Formula, Symmetry, Method, Result, measured
rhombohedral potassium sodium calcium oxide K2Na7Ca3O4, No. 166, DFT (r2SCAN), crystallographic density D_x 1.70 g cm⁻³; cohesion energy 3.03 eV/atom; density of states at the Fermi level 0.403 per eV per atom, -
cubic silver iodide AgI, No. 216, DFT (LDA), volume per atom 32 Å3/atom, volume 34.31 Å³/atom (diffraction)
CsIF, I4/mmm, r²SCAN+rVV10, heat of formation -2.0 eV/atom, -
hexagonal calcium aluminum silicide CaAlSi, No. 194, DFT (r2SCAN), intermediate principal plasma energy normalized to the largest 1, -
trigonal nickel iridium beryllium boride NiIrBeB, No. 156, DFT (r2SCAN), crystallographic density D_x 11.22 g cm⁻³; cohesion energy 5.70 eV/atom; density of states at the Fermi level 0.186 per eV per atom, -
cubic lithium silver antimonide Li2AgSb, No. 216, hybrid DFT (HSE06), net spin moment 0.0 Bohr magnetons per atom, -
trigonal ordered MnI1.5Br0.5, No. 156, hybrid DFT (HSE06), computed smallest valence-to-conduction band separation at the same k-point 3.45 eV, -
monoclinic zinc gallium titanium nitride ZnGa2TiN4, No. 7, DFT (r2SCAN), heat of formation -0.8 eV/atom, -
YMo2Al4, I4/mmm, DFT (r2SCAN), heat of formation -0.4 eV/atom, -
trigonal Hg2 Se3 Te1 W2, No. 156, HSE06 with spin-orbit coupling, "ΔE_g (smallest vertical gap minus band gap, HSE06 with SOC) 0.24 eV; E_g(HSE06) − E_g(HSE06+SOC) 0.25 eV", -
V2O5, P-1, DFT (r2SCAN), heat of formation -2.4 eV/atom, V2O5 (Pmmn): formation enthalpy -373 kcal/mol (298 K)
NaScAs2O7, C2, "r²SCAN, averaged at 300 K", average hole effective mass 4.31 m_e, -